Simulation summary

Task: estimate the MACE-MPA-0 (machine-learned potential) result for ZrMoN2 in No. 166.
Answer: compression modulus 225 GPa

Task: estimate the Stillinger-Weber (force field) result for a sheet of molybdenum diselenide (εyy = +2.4%, other strain components zero, y in-plane and ⊥ shortest lattice vector).
Answer: lowest zone-centre optic mode frequency (negative when imaginary) 166.2 cm^-1

Task: estimate the GGA-PBEsol result for Cd2LaTaN4 in No. 119.
Answer: atomic volume 14.0 A^3/atom

Measurements on PtMn (P4/mmm) find a = 2.827 Å (β1, primitive tetragonal, 50 at.% Pt, c/a = 1.298, X-ray diffraction).
Q: What does GGA-PBE give for L10 PtMn (remark: not the ground state)?
A: The ρ_calc is 13.72 g cm⁻³, the mean nearest-neighbour distance is 2.715 Å, the a is 2.949 Å, the lattice parameter c is 3.479 Å and the mean distance d_avg of the 8 nearest atoms from the Pt site is 2.715 Å.

Q: What does PET-MAD-S 1.6 (machine-learned potential) give for KBaI3 in P4/mbm?
A: The elastic stiffness c11 is 15.57 GPa, the elastic stiffness c12 is 15.33 GPa, the elastic stiffness c13 is 4.80 GPa, the elastic stiffness c33 is 38.84 GPa and the elastic stiffness c44 is 2.69 GPa.

Q: What does GGA-PBE give for delafossite CuTaN2 in R-3m (-3% uniaxial strain along [1-100], other dimensions held) (remark: doubtful)?
A: The electron band mass is 0.29 m0.

As measured, unstrained SrRuO3 (orthorhombic perovskite, Pnma) has a density of 6518 kg/m³.
Task: estimate the GGA-PBEsol result for tetragonal SRO in No. 140 (-0.8% (001) biaxial strain).
Answer: a 5.439 Å, lattice parameter c 7.965 Å, ρ_calc 6.673 g cm⁻³, mean nearest-neighbour distance 2.078 Å, d_min(Sr–first shell) 2.516 Å and longest center-to-vertex distance in the Sr coordination polyhedron 3.048 Å

Q: What does GGA-PBEsol give for Ge2SiN4 in R3m?
A: The calculated minimum vertical band gap is 1.900 eV.

Task: estimate the PBE+D3(BJ) result for Sb4SeTe5 in No. 1 (remark: doubtful: it relaxed to a cell whose proportions differ from the given one's by over 8%).
Answer: atomic volume 30.6 A^3/atom

Task: estimate the DFT-LDA result for Au3Cu3Sn2 in Amm2.
Answer: formation enthalpy -0.01 eV per atom

Measurements on unstrained CuWO4 (P-1) find an ordered moment of 0.67 μB (for Cu).
Task: estimate the GGA-PBE result for copper tungstate in No. 2 (ε_[010] = -0.5%, uniaxial).
Answer: maximum spin magnetic moment on a single atom 0.610 μ_B, strain energy Es 0.154 meV atom⁻¹ and uniaxial tensile stress (negative in compression) -0.706 GPa

When SrS (Fm-3m) is measured, the density is 3.7 g/cm³ (cubic, 288 K) and a = 6.02 Å.
Q: What does GGA-PBE give for rock-salt strontium sulfide in No. 225?
A: The ρ_calc is 3.567 g cm⁻³, the mean nearest-neighbour distance is 3.031 Å, the a is 6.063 Å and the mean distance d_avg of the 6 nearest atoms from the Sr site is 3.031 Å.